zircon-type hafnium orthosilicate, +2% (110) biaxial strain, out-of-plane dimension fixed
functional: DFT-PBEsol
remark: without LO-TO splitting
highest phonon wavenumber at q = 0 (without LO–TO splitting): 949 cm^-1
experiment: unstrained HfSiO4 (I41/amd): highest zone-centre phonon = 1018 cm⁻¹ (Raman spectroscopy)

Mg3Sn3Zn2O8 [P4mm]
functional: MACE-MPA-0 (machine-learned potential)
lowest zone-center optical phonon frequency (negative if imaginary): -57.28 cm^-1

CaSiAs2 [I-42d]
functional: DD-RSH-CAM
calculated minimum direct energy gap: 2.054 eV

CGe<sub>3</sub>Si<sub>6</sub>Sn<sub>2</sub> [C2, no. 5]
functional: N12
remark: doubtful: it includes the strain energy of another functional's geometry
E<sub>form</sub>: 0.21 eV atom⁻¹

CdI<sub>4</sub>LiNa [P2/m, no. 10]
functional: MACE-MPA-0 (machine-learned potential)
bulk modulus B<sub>0</sub>: 14 GPa

zinc(II) oxide (ZnO), under +5.4% shear between [1-100] and [11-20]
functional: hybrid DFT (HSE06)
calculated electronic band gap: 2.43 eV
experiment: unstrained ZnO (P63mc): band gap = 3.2 eV (bulk)

TiMoTe4 [P-6m2]
functional: rMS-RPBEl
D(E) averaged from about 0.2 eV below to about 0.2 eV above E<sub>F</sub>: 0.242 states/eV per atom

Cd3STe2 [Imm2]
functional: DFT (r2SCAN)
volume: 31.6 Å³/atom